Calculated properties

- Au2NbTa (space group #35): PET-OMat-S (machine-learned potential) volume 18.0 Å³/atom
- CsBr2 (space group #12): PBEsol shear modulus (Hill average) 3.12 GPa, Young's modulus (Hill average) 8.47 GPa, Poisson's ratio (Hill average) 0.358, longitudinal speed of sound in a polycrystal 1.970 km/s, transverse speed of sound in a polycrystal 0.926 km/s, elastic Debye temperature 87.56 K
- Zn2Ge3O8 (space group C2/m): rigid-ion Morse (force field) volume 10.4 Å³/atom; vs measured: Zn2Ge3O8 (P4332): volume = 10.65 Å³/atom (diffraction)
- pyrite-type GeN2 (space group #205), P_N center, 1 in 16: HSE06 theoretical widest gap near the Fermi level 2.824 eV, theoretical gap between filled and empty levels 2.824 eV
- PdCo3, (0001)-oriented slab, about 8 Å thick: TM density of states within about 0.2 eV of the Fermi level 0.728 states/eV per atom, spin polarisation near the Fermi level -64.37 %, largest spin moment on one atom 1.877 μB
- GaInPSb(0 1 0) slab (space group #8), 4.2 Å film: HSE06 theoretical band gap 2.10 eV
- RhTi3(0 0 1) slab (space group #63), 13.1 Å film: vdW-DF3-opt1 (remark: doubtful: it includes the strain energy of another functional's geometry) surface energy 2.25 J/m2
- NbHfCN (space group #99), P_N center (site 1 of 4), 25% P: PBEsol density of states within about 0.4 eV of the Fermi level 0.343 states/eV per atom
- NiRuSi, (001)-oriented slab, about 10 Å thick (on the ordered crystal's own axes), with Co for the outermost Ni: HSE06 (remark: doubtful) work function 4.44 eV
- In3BiTe (space group P21/m), (010) surface, 7.1 Å film: r2SCAN (remark: doubtful: it includes the strain energy of another functional's geometry) surface energy 0.19 J/m2
- Ga3In3AsSb5 (space group #8), Ga_i^{0} center, 36-atom cell: optB88-vdW density of states within about 0.4 eV of the Fermi level 0.135 states/eV per atom
- InY4Se3 (space group #139): PBEsol bulk modulus 74 GPa